DFT results

We ran GGA-PBEsol on Sn$_{2}$GeTe$_{3}$ (space group P$\bar{3}$m1, No. 164) (biaxially strained by +1% in the (0001) plane) and found that its atomic volume is 30 Å³/atom.
Measurements on InP (F-43m) find a volume of 25.03 Å³/atom (diffraction). We ran GGA-PBEsol on wurtzite InP and found that its atomic volume is 25 Å³/atom.
When Zn$_{2}$MgO$_{3}$ (space group Imm2, No. 44) (biaxially strained by +3% in the (001) plane) is calculated with SevenNet-l3i5 (machine-learned potential), the atomic volume is 12 Å³/atom.
When ScLa$_{5}$O$_{9}$ (space group Cm, No. 8) is calculated with r²SCAN, the atomic volume is 16 Å³/atom.
We ran r²SCAN on CoIrRuTa (space group Pmmm, No. 47) (biaxially strained by -1.5% in the (100) plane) and found that its atomic volume is 14 Å³/atom.
We ran DFT-LDA on AlIn$_{6}$P$_{7}$ (space group I$\bar{4}$m2, No. 119) (biaxially strained by +3% in the (001) plane) and found that its atomic volume is 25 Å³/atom.
We ran vdW-DF-C09 on FeSnS3 (space group R3m) (remark: not the ground state) and found that its atomic volume is 18 Å³/atom.
When Al$_{2}$GaIn$_{3}$N$_{6}$ (space group P3m1, No. 156) (biaxially strained by +1% in the (10$\bar{1}$0) plane) is calculated with GGA-PBEsol, the atomic volume is 13 Å³/atom.
In experiments on AlSb (F-43m), the volume is 28.86 Å³/atom (diffraction). When AlSb (space group Pa-3) is calculated with GGA-PBE, the atomic volume is 27 Å³/atom.
When ordered Cd$_{0.5}$Zn$_{0.5}$O (space group Cmmm, No. 65) is calculated with r²SCAN, the atomic volume is 15 Å³/atom.
We ran GGA-PBE on monoclinic AlGaIn2As4 (space group Pm) (+1% biaxial strain in the (001) plane) and found that its atomic volume is 27 Å³/atom.
In experiments on GeO2 (P3121), the volume is 13.53 Å³/atom (diffraction). We ran MACE-MPA-0 (machine-learned potential) on α-quartz GeO$_{2}$ (space group P3$_{1}$21, No. 152) and found that its atomic volume is 14 Å³/atom.
We ran GGA-PBEsol on TaBiSr$_{2}$O$_{6}$ (space group Amm2, No. 38) (1.5 GPa) and found that its atomic volume is 16 Å³/atom.
We ran GGA-PBE on rhombohedral Bi2FeAlO6 (space group R3) (+1% uniaxial strain along [0001]) and found that its atomic volume is 12 Å³/atom.
We ran GGA-PBE on Ga7AlN8 (space group Cm) (-0.5% uniaxial strain along [010]) and found that its atomic volume is 12 Å³/atom.
When Rb2InAlSe4 (space group I-42m) is calculated with PET-OMat-S (machine-learned potential), the atomic volume is 31 Å³/atom.